Simulation summary

Formula  Symmetry  System  measured  Method  Remark  Result
NiAs-type PtSb  -  -  formation enthalpy = -0.545 eV/atom (298.15 K, direct synthesis calorimetry)  PET-MAD-S 1.6 (machine-learned potential)  -  ΔH$_{f}$ -0.43 eV per atom
InAl$_{2}$Sb$_{3}$(010)  #44  13.5 Å thick film  -  PBE+D3(BJ)  -  theoretical direct band gap 1.146 eV
ferroelectric LiTaO3  R3c  Mg substituting for Li, 1 in 8  -  PBEsol  -  energy of substitution 0.34 eV
γ-GaSe  #160  2D slab, 3L  GaSe (R3m): band gap = 2.3 eV (film, doped, 3 layers, 77 K, Scanning tunnelling spectroscopy)  HSE06@PBE  -  theoretical band gap 2.12 eV
CuPt-ordered GaAlAs$_{2}$(11$\bar{2}$0)  -  14.0 Å thick film  -  HSE06@PBE  -  E$_{vac}$ − E$_{VBM}$ 5.48 eV
PdTa$_{2}$S$_{4}$TeSe  #8  -  -  LAK  doubtful: it includes the strain energy of another functional's geometry  mixing energy relative to PdTa$_{2}$S$_{4}$Se$_{2}$ and PdTa$_{2}$S$_{4}$Te$_{2}$ in the Cm structure -8.328 meV/atom
tetragonal WO$_{3}$(100)  #130  5.3 Å thick film  WO3 (P21/c): electron affinity = 6.4 eV  LDA  -  electron affinity 5.86 eV
InAlPAs(11$\bar{2}$0)  #160  10.1 Å thick film  -  r²SCAN  -  electron affinity 4.28 eV
GeBiSbTe4  R3m  neutral antimony vacancy (VSb), simulation box of 28 atoms  -  r2SCAN+rVV10  -  average nearest-neighbor outward relaxation at the defect site -0.037 Å; displacement d$_{max}$ of the most displaced host atom 0.283 Å
GeSi5  I-4m2  -  -  PET-OMat-S (machine-learned potential)  -  volume per atom 20.9 Å3/atom
AuCu(100)  #59  4.2 Å thick film  -  PBE  -  WF 4.86 eV
MgCd2PAs  P3m1  neutral Cd interstitial, 30-atom cell, from the pure elements  -  PBEsol  -  formation enthalpy 2.13 eV
InGa2Al3N6  P3m1  neutral H interstitial, 36-atom cell  -  PBEsol  -  displacement d$_{max}$ of the most displaced host atom 0.548 Å
AgAsO$_{2}$(001)  #5  6.3 Å thick film  -  HSE06@PBE  -  theoretical direct band gap 3.708 eV
CdZnSe$_{2}$(11$\bar{2}$0)  #156  6.3 Å thick film  -  PBE0@PBE  -  E$_{vac}$ − E$_{VBM}$ 6.88 eV
W$_{3}$MoSi$_{8}$  #65  neutral V$_{W}$ (site 1 of 2), 36-site supercell, all Δμ = 0 relative to the elemental phases  -  PET-MAD-S 1.6 (machine-learned potential)  -  formation enthalpy 3.75 eV
AlGaTe$_{2}$  -  Pb$_{Ga}$ in a sheet, dopant: Pb, 12.5%  -  PBEsol+D3(BJ)  -  WF 4.11 eV
Fe4Cu2PtNi  Amm2  -  -  EAM (force field)  -  shear modulus (VRH average) 41.54 GPa; VRH Young's modulus 113.3 GPa; highest Gamma-point phonon wavenumber of the calculated cell 277.1 cm-1; mixing energy relative to Fe$_{6}$PtNi and Cu$_{6}$PtNi in the P$\bar{6}$m2 structure 4.937 meV/atom; Hill-averaged Poisson ratio 0.364; polycrystalline longitudinal elastic wave velocity v$_{l}$ 4.254 km/s
ZnCd5S2Se4  R3  -  -  r²SCAN  -  ΔH$_{f}$ -0.78 eV per atom
WMoSSe$_{3}$  #156  neutral S$_{Se}$ (site 3 of 3), simulation box of 24 atoms  -  HSE06@PBE  -  theoretical largest energy gap near the Fermi level 1.223 eV; theoretical highest occupied to lowest unoccupied eigenvalue gap 1.223 eV
Ti$_{3}$W$_{3}$Al$_{2}$C$_{4}$  #164  Nb$_{Ti}$ (3-fold site), substituted fraction x = 1/12  -  PET-OMAD-S (machine-learned potential)  -  energy of substitution 0.79 eV
HfZr$_{3}$O$_{8}$  #71  neutral V$_{O}$ (site 1 of 3), 24-site supercell, all Δμ = 0 relative to the elemental phases  -  WC  doubtful: it includes the strain energy of another functional's geometry  formation enthalpy 6.94 eV
RuPtGeSi  #4  -  -  PBE  -  shear modulus (VRH average) 54.26 GPa; VRH Young's modulus 148.6 GPa; Hill-averaged Poisson ratio 0.369; polycrystalline longitudinal elastic wave velocity v$_{l}$ 4.784 km/s; transverse sound velocity v$_{t}$ of the polycrystalline aggregate 2.178 km/s; elastic-constant Debye temperature T$_{D}$ 300.4 K
Ga$_{3}$PAsSb  #156  -  -  LDA  -  minimum optical phonon frequency ω$_{min}$ at the Γ point (imaginary modes negative) 47.30 cm-1
CoAl(10$\bar{1}$0)  #166  5.4 Å thick film  -  PBE  -  WF 4.00 eV
Mo$_{3}$B$_{2}$  #127  -  -  PBE  -  volume per atom 11.5 Å3/atom
C49-TiSi$_{2}$(110)  -  10.3 Å thick film  -  r²SCAN  -  electronic density of states near the Fermi level (within about 0.2 eV) 0.396 states/eV per atom
Ge5Si2C  P3m1  (11-20) surface, 5.6 Å film  -  LDA  -  WF 4.90 eV
SrCu$_{2}$Sb$_{2}$  #129  neutral V$_{Cu}$ (5-fold site), simulation box of 30 atoms  -  PBEsol  -  electronic density of states near the Fermi level (within about 0.4 eV) 0.316 states/eV per atom
InGa$_{2}$Sb$_{3}$(100)  #119  8.8 Å thick film  -  PBEsol  -  E$_{vac}$ − E$_{VBM}$ 4.50 eV
Sc$_{2}$S$_{2}$Se(100)  #119  9.4 Å thick film  -  r²SCAN  -  E$_{vac}$ − E$_{VBM}$ 5.70 eV
Pt$_{3}$Ni$_{5}$Si$_{8}$  #8  neutral V$_{Ni}$ (site 4 of 4), simulation box of 32 atoms  -  r²SCAN  -  electronic density of states near the Fermi level (within about 0.4 eV) 0.280 states/eV per atom